DFT results

r²SCAN run on Re₃NbS₄Se₄ (space group Pm, no. 6) (remark: doubtful: it includes the strain energy of another functional's geometry) finished: ΔE_f = -0.59 eV atom⁻¹
PBEsol run on GaInO₃ (space group Cm, no. 8), +0.75% uniaxial strain along [010] finished: effective mass of electrons = 0.19 m_e
PBE run on WHfS4 (space group I-4) finished: ΔE_f = -0.56 eV atom⁻¹
PBEsol run on NbPt6Si6 (space group P6/mmm), at 10 GPa finished: cell volume per atom = 14.4 Å³ per atom
rigid-ion Morse (force field) run on GeSi₂O₆ (space group C222, no. 21), +3% uniaxial strain along [010] finished: energy difference ΔE with respect to the unstrained lattice = 4.477 meV atom⁻¹, axial stress under uniaxial loading (tensile positive) = 3.296 GPa
PBE run on Cd₄SSeTe₂ (space group P4/mmm, no. 123) finished: unit-cell parameter a = 4.164 Å, c-axis length = 11.84 Å, mass per unit volume = 6.598 g/cm³, mean NN distance = 2.889 Å
LDA run on MgSn2Cd2S5 (space group Imm2), -0.8% biaxial strain in the (010) plane finished: cell volume per atom = 20.3 Å³ per atom
PET-OMat-S (machine-learned potential) run on ordered NbAs₀.₅P₀.₅ (space group Imm2, no. 44) (remark: without LO-TO splitting) finished: highest Γ-point phonon frequency = 358 1/cm
r²SCAN run on NbHf₂TiC₄ (space group C2/m, no. 12), +1.6% biaxial strain in the (100) plane finished: cell volume per atom = 11.9 Å³ per atom
PBE run on ordered Al₀.₇₅Ga₀.₂₅N (space group P3m1, no. 156), +1.5% shear strain between [1-100] and [0001] finished: calculated energy band gap = 3.12 eV; vs expt.: Al0.75Ga0.25N (alloy, wurtzite, P63mc): band gap 5.25 eV (film, 300 K, deep-UV photoluminescence)
PBEsol run on cubic perovskite NbKO₃ finished: cell volume per atom = 12.7 Å³ per atom; vs expt.: NbKO3 (P4mm): volume 12.98 Å³/atom (diffraction)
PBE+D3(BJ) run on Pt2SSe3 (space group P-1) finished: mass per unit volume = 9.491 g/cm³, mean NN distance = 2.462 Å, unit-cell parameter a = 4.807 Å, length of lattice vector b = 6.446 Å, c-axis length = 7.444 Å
LDA run on ZrCl₄ (space group P2/c, no. 13) (remark: doubtful) finished: effective mass of electrons = 3.68 m_e
PBEsol run on PbSnS₂ (space group P4/mmm, no. 123) finished: unit-cell parameter a = 4.121 Å, c-axis length = 5.826 Å, mass per unit volume = 6.548 g/cm³, mean NN distance = 2.913 Å; vs expt.: PbSnS2 (teallite, Pnma): density 6.36 g/cm³ (measured on mineral)
PBEsol+D3 run on 10H-ZnS finished: calculated E_g (direct) = 2.364 eV; vs expt.: ZnS (cubic, F-43m): band gap 3.68 eV (298 K)
PET-OMAD-S (machine-learned potential) run on Sn₂CdO₃ (space group C2/m, no. 12), +2.4% uniaxial strain along [010] finished: energy difference ΔE with respect to the unstrained lattice = 4.336 meV atom⁻¹, axial stress under uniaxial loading (tensile positive) = 3.227 GPa